Calculated properties

Formula & Symmetry & Case & Functional & Remark & Highest-frequency Γ mode without LO–TO splitting [cm^-1] & experiment \\
\hline
K5InO2S & P4/mmm & - & DFT (PBEsol) & without LO-TO splitting & 412 & - \\
ordered Mg$_{0.75}$Zn$_{0.25}$S & R-3m & - & PET-MAD-S 1.6 (machine-learned potential) & without LO-TO splitting & 400 & - \\
ordered Ba$_{0.5}$Sr$_{0.5}$PtGe$_3$ & Amm2 & -1.5% uniaxial strain along [001] & DFT (r2SCAN) & without LO-TO splitting & 231 & - \\
PbTe$_2$ & I4/mcm & +2.25% shear strain between [110] and [001] & DFT (r2SCAN) & without LO-TO splitting & 180 & - \\
In4Te2SeS & R3m & - & rVV10 & without LO-TO splitting & 214 & - \\
Sc$_2$Ni$_2$Si & Immm & - & hybrid DFT (HSE06) & without LO-TO splitting & 370 & - \\
Ni$_4$Au & R-3m & at 4 GPa & DFT (PBEsol) & without LO-TO splitting & 305 & - \\
Zn5Tl2S8 & I-4m2 & - & PET-OMat-S (machine-learned potential) & without LO-TO splitting & 305 & - \\
Al$_3$BNP$_3$ & Cm & - & hybrid DFT (HSE06) & without LO-TO splitting & 725 & - \\
RuCoGaGe & F-43m & - & AM05 & without LO-TO splitting & 221 & - \\
CaNb$_2$O$_6$ & C2/m & +1% biaxial strain in the (001) plane & DFT (PBEsol) & without LO-TO splitting & 847 & unstrained CaNb2O6 (Pbcn): highest zone-centre phonon = 904 cm⁻¹ (powder, FT-Raman at room temperature) \\
SrPtSn2Si & I4mm & - & rev-vdW-DF2 & without LO-TO splitting & 352 & - \\
BeO2 & Pa-3 & - & r2SCAN+D3(BJ)-ATM & without LO-TO splitting & 970 & - \\
ordered Zn$_{0.5}$Cd$_{0.5}$SnP$_{1.5}$As$_{0.5}$ & P1 & +1% biaxial strain in the (001) plane & hybrid DFT (HSE06) & without LO-TO splitting & 346 & - \\
Sc6GaN7 & I4/mmm & - & PET-OMAD-S (machine-learned potential) & without LO-TO splitting & 701 & - \\
half-Heusler ScRhTe & - & +2.25% biaxial strain in the (001) plane, other dimensions held & PET-MAD-S 1.6+D3(BJ) (machine-learned potential) & without LO-TO splitting & 215 & - \\